We ran MACE-MPA-0 (machine-learned potential) on rhombohedral MnCr₂GeSe₆ [#146] and found that its C44 is 30.30 GPa, its Hill-averaged Poisson ratio is 0.292, its longitudinal wave speed c_L in a polycrystal is 4.112 km/s, its aggregate shear-wave velocity V_S is 2.227 km/s and its elastic-constant Debye temperature T_D is 267.7 K.
Experiment gives unstrained TiPd3 (Pm-3m) a volume of 13.94 Å³/atom (diffraction). When L12 TiPd₃ (-2.4% strain applied along the [111] axis) is calculated with rMS-RPBEl, the cell volume per atom is 15 Å³/atom.
We ran HSE on tetragonal In₄P₃Bi [#121] and found that its cell volume per atom is 28 Å³/atom.
When hexagonal BaAl₂Ga₂O₇ [#176] (pressurized to 1.5 GPa) is calculated with PET-OMAD-S (machine-learned potential), the cell volume per atom is 12 Å³/atom.